Computed values

formula & symmetry & system & lab value & method & remark & result \\
\hline
cubic Al2In6O & Fm-3m & - & - & HSE03 & - & wavenumber of the lowest-lying optical phonon at the Brillouin zone centre (negative if imaginary) -41.18 cm^-1 \\
tetragonal BeNa2GeS4 & I-4 & - & - & GGA-PBEsol & - & mean clamped-ion dielectric constant 4.977; n∞ (orientational average) 2.231; extraordinary minus ordinary refractive index -0.012 \\
trigonal Sn2AuAg2 & P3m1 & on the lattice of Pd2AuSn2 & - & r²SCAN & - & electronic density of states near the Fermi level (within about 0.2 eV) 0.310 states/eV per atom; free-carrier plasma energy averaged over all directions 6.586 eV; bare in-plane plasma frequency ωp,ab 7.152 eV; Drude ħω_p (c-axis component) 5.272 eV; ρ × λ (directional average) 12.57 10⁻¹⁶ Ω m²; basal-plane ρλ 10.97 10⁻¹⁶ Ω m² \\
CLYC (cesium lithium yttrium chloride) & - & - & volume 28.82 Å³/atom (diffraction) & optB88-vdW & - & volume 28.6 A^3/atom \\
In4PN2Sb & P-4m2 & - & - & HSE & without LO-TO splitting & highest Γ-point phonon frequency 470 cm^-1 \\
monoclinic AlCuCsF6 & C2 & on the lattice of CsAgAlF6 & - & GGA-PBEsol & without LO-TO splitting & highest Γ-point phonon frequency 611 cm^-1 \\
Ra2SrWO6 & C2/m & - & - & HSE & - & calculated band gap Eg 4.28 eV \\
Hf2ZrSe2Te4 & P3m1 & +0.8% uniaxial strain along [11-20] & - & HSE06+D3(BJ) & - & electronic density of states near the Fermi level (within about 0.2 eV) 0.131 states/eV per atom; strain energy 0.451 meV atom⁻¹; axial stress under uniaxial loading (tensile positive) 0.746 GPa \\
L12 Pd3Ti & - & +3% uniaxial strain along [111] & - & OFR2 & - & strain energy 11.52 meV atom⁻¹; axial stress under uniaxial loading (tensile positive) 8.491 GPa \\
CsAlF4 & P4/mmm & - & - & r2SCAN+D4 & - & calculated band gap Eg 8.22 eV \\
rhombohedral TaW3 & R-3m & - & - & HSE & - & volume 16.2 A^3/atom \\
monoclinic Tl3Sr2BaS3Cl3 & Cm & -1% biaxial strain in the (001) plane & - & r²SCAN & - & strain energy 1.007 meV atom⁻¹; mean in-plane stress (negative in compression) -0.500 GPa \\
rhombohedral HfMgP2 & R-3m & - & - & r2SCAN+SOC & - & volume 18.7 A^3/atom \\
tetragonal Nb4N5 & I4/m & - & - & MACE-MPA-0 (machine-learned potential) & - & wavenumber of the lowest-lying optical phonon at the Brillouin zone centre (negative if imaginary) 85.39 cm^-1 \\
triclinic InPSSe3 & P1 & - & - & r2SCAN+D4 & - & mean clamped-ion dielectric constant 6.008; n∞ (orientational average) 2.451 \\
tetragonal BiVO4 (BVO) & I4_1/a & on the lattice of InVO4 & - & MS1 & - & calculated smallest direct gap 1.811 eV \\
rhombohedral ZnSiAs2 (zinc silicon arsenide) & R3m & -1% biaxial strain in the (11-20) plane & - & GGA-PBEsol & - & wavenumber of the lowest-lying optical phonon at the Brillouin zone centre (negative if imaginary) 58.60 cm^-1 \\
monoclinic MoW2S5Se & Cm & - & - & SCAN+rVV10 & - & hole effective mass (harmonic mean over directions) 0.746 m₀ \\
W4Ru3 & R3m & - & - & GGA-PBEsol & - & elastic tensor component C33 445.6 GPa; elastic tensor component C44 57.16 GPa; polycrystalline Poisson's ratio ν (Hill average) 0.388; polycrystalline P-wave velocity 4.807 km s⁻¹; S-wave velocity of the polycrystalline material 2.059 km s⁻¹; elastic Debye temperature θD 281.1 K \\
rhombohedral SnCoLa2 & R3m & -1.6% biaxial strain in the (11-20) plane & - & r²SCAN & - & volume 25.1 A^3/atom \\
MgMnPt2 & Pmmm & at 1.5 GPa & - & r²SCAN & - & volume 15.0 A^3/atom \\
cubic PtAgSb & F-43m & on the lattice of CuPtSb & - & GGA-PBEsol & doubtful: differences from other cells or methods may come from unequal k-meshes, smearings or other settings & electrical resistivity at 300 K 51.2 μΩ cm \\
tetragonal MnNaSb & P4/nmm & -0.5% uniaxial strain along [100] & - & r²SCAN & - & calculated band gap Eg 1.12 eV \\
orthorhombic Pt3Ir & Pmmm & - & - & HSE & - & volume 14.8 A^3/atom \\
hexagonal Cu2Si & P-62m & on the lattice of Pd2Si & - & HSE & - & calculated band gap Eg 0.00 eV \\
SnSi2C & R3m & - & - & SevenNet-l3i5 (machine-learned potential) & - & volume 17.8 A^3/atom \\
trigonal TaHf3P4 & P3m1 & - & - & TM & - & calculated band gap Eg 0.00 eV \\
orthorhombic AlIn6AsSb6 & Imm2 & - & - & HSE & - & calculated band gap Eg 0.33 eV \\
cubic PdCuTi6 & Pm-3 & - & - & rev-vdW-DF2 & - & formation energy -0.21 eV atom⁻¹ \\
tetragonal CdBeSi2P4 & I-4 & - & - & TASK & - & calculated smallest direct gap 2.115 eV \\
La2Y4SnSiC2 & I4/mmm & - & - & vdW-DF3-opt1 & doubtful: the cell and its end members may not have kept one structure & ΔE_mix vs. Fm-3m Y6SnSiC2 and Fm-3m La6SnSiC2 37.54 meV atom⁻¹ \\
MgInBr2Cl & P4/mmm & - & - & SevenNet-0 (machine-learned potential) & - & volume 28.6 A^3/atom \\